Task: estimate the SCAN+rVV10 result for PdAuAg2In6 in P2 (remark: doubtful: the k-mesh, or the interpolation on it, may be too coarse).
Answer: density of states within about 0.2 eV of the Fermi energy 0.340 states/eV per atom

Measurements on unstrained Cu3PSe4 (Pmn21) find a band gap of 1.35 eV (optical band gap).
Task: estimate the HSE06 result for Cu3PSe4 in Pmn21 (-1% biaxial strain in the (001) plane).
Answer: calculated VBM–CBM gap 1.19 eV

Q: What does PBEsol+DMFT give for Nb2IrCo in R-3m?
A: The largest lasting magnetic moment of any d shell in the paramagnetic regime is 0.883 μ_B, the instantaneous d-shell moment (maximum over sites) is 1.746 μ_B and the QP mass enhancement is 1.659.

Q: What does PBEsol give for Mg2LaSbO6 in R3?
A: The V/N is 12.1 A^3/atom.

Q: What does LDA give for Ta11W in Cmmm?
A: The density of states within about 0.4 eV of the Fermi energy is 1.236 states/eV per atom.

Q: What does PBEsol give for La2NiSb in Pnma?
A: The formation energy per atom is -0.81 eV atom⁻¹.

Task: estimate the HSE06 result for Mg4Pd2GaAl in P-6m2.
Answer: density of states within about 0.2 eV of the Fermi energy 0.226 states/eV per atom

Q: What does SG4 give for Li5HF4 in R-3m?
A: The static relative permittivity is 9.6.

Q: What does r²SCAN give for CrS2 in Fd-3m?
A: The density of states within about 0.4 eV of the Fermi energy is 0.555 states/eV per atom, the DOS spin polarization near E_F is 67.67 % and the highest spin moment of any atom is 2.552 μ_B.

Task: estimate the r²SCAN result for Ca3Au2AgAl3 in P-62m.
Answer: V/N 21.5 A^3/atom

Q: What does r2SCAN+D3(BJ)-ATM give for C16F8I2 in P2_1/c (at a pressure of 6 GPa)?
A: The electron effective mass m* is 2.01 m0.

Task: estimate the HSE06 result for Cu5Zn4Ga in P4/mmm (remark: doubtful: it includes the strain energy of another functional's geometry).
Answer: formation energy per atom -0.11 eV atom⁻¹

When unstrained C4H6N6O3 (C2/c) is measured, the volume is 9.76 Å³/atom (100 K, diffraction).
Q: What does r2SCAN+D3(BJ) give for C4H6N6O3 in C2/c (+2.4% (001) biaxial strain)?
A: The V/N is 9.6 A^3/atom.

Task: estimate the r²SCAN result for MgZn6S6Se in R3m (+2% (0001) biaxial strain).
Answer: reciprocal of the direction-averaged inverse hole effective mass 0.486 m0, strain energy 7.146 meV atom⁻¹ and average in-plane stress (tensile positive) 2.834 GPa

Task: estimate the SCAN result for MgGeF6 in P-31c.
Answer: electron effective mass m* 0.62 m0

Q: What does PBEsol give for CdZrN2 in P3m1 (remark: without LO-TO splitting)?
A: The highest optical phonon frequency at Γ is 638 cm^-1.

Task: estimate the r²SCAN result for IrPTe in Pmn2_1.
Answer: reciprocal of the direction-averaged inverse hole effective mass 0.270 m0, Hill shear modulus 97.57 GPa, Young's modulus E in the Hill approximation 243.1 GPa, ν_H 0.246 and longitudinal sound speed in the polycrystalline material 5.362 km s⁻¹

Task: estimate the PBEsol0 result for CuIn2SbSe2 in I-4m2.
Answer: V/N 27.0 A^3/atom

Q: What does HSE06 give for MnPt4Zn in P4/mmm (remark: not the ground state)?
A: The density of states within about 0.2 eV of the Fermi energy is 0.321 states/eV per atom, the DOS spin polarization near E_F is -0.88 %, the Hill shear modulus is 77.91 GPa, the Young's modulus E in the Hill approximation is 207.5 GPa, the C11 is 379.3 GPa and the C12 is 82.77 GPa.

Task: estimate the r²SCAN result for Zr3NbCN2 in Imm2.
Answer: V/N 13.7 A^3/atom

Task: estimate the r²SCAN result for MgLa4Ag2Zn in R-3m (uniaxially strained by -0.5% along [0001]).
Answer: ⟨ε_⊥⟩ 0.129 %

Task: estimate the r2SCAN+D3(BJ) result for CuSiO3 in Pmma (-2.4% (001) biaxial strain) (remark: not the ground state; doubtful).
Answer: electron effective mass m* 2.11 m0

Q: What does SCAN give for Na2AlH5 in P4/mmm?
A: The reciprocal of the direction-averaged inverse hole effective mass is 0.933 m0.

Q: What does PBEsol give for Zn2V3MnO8 in R-3m (-0.75% (0001) biaxial strain)?
A: The strain perpendicular to the (0001) plane is 0.608 %.

Task: estimate the r2SCAN+rVV10 result for ZrSn2S6 in P-3m1 (remark: doubtful: it includes the strain energy of another functional's geometry).
Answer: formation energy per atom -1.01 eV atom⁻¹

Task: estimate the PBEsol result for Hf3Pt2NiGe3 in P3m1.
Answer: V/N 18.1 A^3/atom

Q: What does r2SCAN+SOC give for Y3CuO in P4/mbm?
A: The density of states within about 0.2 eV of the Fermi energy is 0.714 states/eV per atom.

Task: estimate the r2SCAN-L result for B2PAs in R3m.
Answer: V/N 12.7 A^3/atom

Task: estimate the r2SCAN+D3(BJ) result for C12H24N2Te2 in P-1.
Answer: V/N 9.9 A^3/atom

Q: What does LDA give for CoCuAl in I4mm (uniaxially strained by -0.75% along [100])?
A: The density of states within about 0.2 eV of the Fermi energy is 0.498 states/eV per atom and the average v_F is 3.819 10⁵ m/s.

Q: What does HSE06 give for NbAl6 in C2/m (uniaxially strained by +0.8% along [001])?
A: The V/N is 16.6 A^3/atom.

Q: What does LDA give for PbMgPF in P4/nmm (remark: without LO-TO splitting)?
A: The highest optical phonon frequency at Γ is 375 cm^-1.